{"compound": "tin selenohypodiphosphate", "space_group": "P2₁/c", "method": "r2SCANh", "formation energy per atom [eV/atom]": -0.29}
{"compound": "scheelite calcium tungstate", "method": "DFT-HSE06", "bulk elastic modulus [GPa]": 77, "experiment": "bulk modulus 74 GPa (scheelite, powder, ADXRD in diamond-anvil cell)"}
{"compound": "RbAuI₃", "space_group": "C2/m", "method": "revTPSS", "cell volume per atom [Å³ per atom]": 41.9, "experiment": "volume 40.85 Å³/atom (295 K, diffraction)"}
{"compound": "spinel cadmium ferrite", "method": "r2SCAN+U", "remark": "in its own antiferromagnetic order", "net spin moment [μB/atom]": 0.00}
{"compound": "Ga₄SnSe₇", "space_group": "Pc", "method": "optB86b-vdW", "cell volume per atom [Å³ per atom]": 26.7, "experiment": "volume 26.25 Å³/atom (293 K, diffraction)"}
{"compound": "C15 ZrFe2", "space_group": "Fd-3m", "method": "r2SCAN+D4", "spin moment of zirconium [Bohr magnetons]": 0.71, "spin moment of iron [Bohr magnetons]": 2.49, "experiment": "ordered moment -0.32 μB (single crystal, for Zr, 4.2 K, polarized and unpolarized neutron diffraction), ordered moment 2.11 μB (for Fe, leaving out a diffuse negative magnetisation, at 4.2 K, by polarised neutron diffraction, on a single crystal)"}
{"compound": "B1 sodium fluoride", "system": "at the r²SCAN equilibrium geometry", "method": "r2SCAN0", "calculated VBM–CBM gap [eV]": 9.92, "experiment": "band gap 11.5 eV"}
{"compound": "LaVO4", "space_group": "P21/c", "system": "on the r2SCAN structure", "method": "an optimally tuned hybrid with spin-orbit coupling", "calculated direct band gap [eV]": 5.81}
{"compound": "mercuric sulfate", "space_group": "Pmn2₁", "method": "PET-OMat (a learned potential that was trained on PBE), at its own relaxed structure and not DFT's", "cell volume per atom [Å³ per atom]": 13.7, "experiment": "volume 12.59 Å³/atom (diffraction)"}
{"compound": "magnesium bromide", "space_group": "P-3m1", "method": "rev-vdW-DF2", "calculated direct band gap [eV]": 4.13, "experiment": "band gap 8.2 eV"}
{"compound": "CoB", "space_group": "Pnma", "method": "LAK", "a-axis lattice constant [angstrom]": 5.270, "cell parameter along the b axis [angstrom]": 3.041, "c lattice constant [angstrom]": 3.957, "experiment": "a = 5.25, b = 3.042, c = 3.956 Å (powder X-ray diffraction, on the paper's own axes)"}
{"compound": "orthorhombic CsPbBr3", "space_group": "Pnma", "system": "on the r2SCAN+rVV10 structure", "method": "LC-ωPBE", "calculated direct band gap [eV]": 6.86}
{"compound": "alpha-quartz-type GaAsO4", "space_group": "P3121", "method": "revPBE", "polycrystalline shear modulus G [GPa]": 23.4, "polycrystalline Young's modulus E [GPa]": 57.0, "Poisson's ratio of a randomly oriented polycrystal": 0.218, "elastic stiffness c11 [GPa]": 53.9, "elastic stiffness c12 [GPa]": 17.2, "elastic stiffness c13 [GPa]": 22.1, "experiment": "C11 59.32 GPa (single crystal, Brillouin spectroscopy), C12 21.1 GPa (single crystal, Brillouin spectroscopy)"}
{"compound": "CsSc(SeO₃)₂", "space_group": "Pnma", "system": "at the r²SCAN equilibrium geometry", "method": "G₀W₀@HSE06", "calculated VBM–CBM gap [eV]": 7.55, "experiment": "optical gap 5.2 eV (298 K, UV-vis diffuse reflectance)"}
{"compound": "zinc molybdate", "space_group": "P-1", "method": "revPBE+D3", "remark": "D3 may have made this false", "formation energy per atom [eV/atom]": -1.70, "experiment": "formation enthalpy -1139.7 kJ/mol"}
{"compound": "Pd3P2S8", "space_group": "P-3m1", "method": "RPBE", "remark": "it relaxed far from the starting structure", "formation energy per atom [eV/atom]": -0.34}
{"compound": "Heusler Co₂FeGe", "method": "BEEF-vdW", "net spin moment [μB/atom]": 1.45, "experiment": "saturation moment per atom 1.385 μB (full-Heusler)"}
{"compound": "half-Heusler LaPdBi", "method": "vdW-DF2", "formation energy per atom [eV/atom]": -0.97}
{"compound": "marcasite chromium diantimonide", "method": "DFT-HSE06", "Debye temperature TD [K]": 284, "experiment": "Debye temperature 281 K (orthorhombic marcasite, single crystal, calorimetric, heat capacity)"}
{"compound": "cubic Laves phase HfV₂", "method": "r2SCAN+D4", "formation energy per atom [eV/atom]": 0.04}
{"compound": "chalcopyrite LiGaTe2", "space_group": "I-42d", "method": "DFT-PBEsol", "a-axis lattice constant [angstrom]": 6.320, "c lattice constant [angstrom]": 11.737, "experiment": "a = 6.338, c = 11.701 Å (chalcopyrite, 300 K, powder XRD)"}
{"compound": "T′-neodymium cuprate", "space_group": "I4/mmm", "method": "RPBE", "a-axis lattice constant [angstrom]": 4.016, "c lattice constant [angstrom]": 12.504, "experiment": "a = 3.94 Å"}
{"compound": "cadmium telluride", "method": "r2SCAN+rVV10", "atomization energy per atom [eV/atom]": 2.43, "experiment": "cohesive energy 2.06 eV per atom (heats of formation)"}
{"compound": "orthorhombic copper germanate", "method": "B3LYP", "calculated direct band gap [eV]": 4.33, "experiment": "CuGeO3 (dehydrated dioptase type, R-3): band gap 3.47 eV (powder, 300 K, UV-VIS reflectance)"}
{"compound": "CeCoIn₅", "space_group": "P4/mmm", "method": "vdW-DF-cx", "formation energy per atom [eV/atom]": -0.27}
{"compound": "barium disilicate", "space_group": "Pnma", "method": "RPBE", "electronic dielectric constant": 2.66}
{"compound": "titanium trisulfide", "space_group": "P2₁/m", "system": "geometry from r2SCAN plus rVV10 nonlocal correlation", "method": "G₀W₀@r2SCAN", "calculated VBM–CBM gap [eV]": 1.21, "experiment": "band gap 1.07 eV (optical absorption)"}
{"compound": "cubic perovskite cesium calcium chloride", "system": "geometry from r2SCAN plus rVV10 nonlocal correlation", "method": "r2SCAN+rVV10 with independent particles and HSE06's gap, where absorption reaches 1 per μm", "remark": "by direct transitions alone, 0.23 eV above the indirect gap", "calculated optical gap E_opt [eV]": 7.08}
{"compound": "B2 IrAl", "space_group": "Pm-3m", "method": "AM05", "formation energy per atom [eV/atom]": -0.92, "experiment": "formation enthalpy -185 kJ/mol (give or take 0.018, by direct synthesis calorimetry)"}
{"compound": "half-Heusler niobium iron antimonide", "method": "OFR2", "spin moment of niobium [Bohr magnetons]": 0.00, "spin moment of iron [Bohr magnetons]": 0.00}
{"compound": "vacancy-ordered double perovskite cesium tellurium bromide", "method": "DFT-HSE06", "a-axis lattice constant [angstrom]": 11.302, "experiment": "a = 10.873 Å (diffraction)"}
{"compound": "RbBa₂P₅O₁₅", "space_group": "Pc", "method": "B3LYP", "a-axis lattice constant [angstrom]": 8.838, "cell parameter along the b axis [angstrom]": 7.459, "c lattice constant [angstrom]": 14.184, "angle between the a and c axes [°]": 128.51}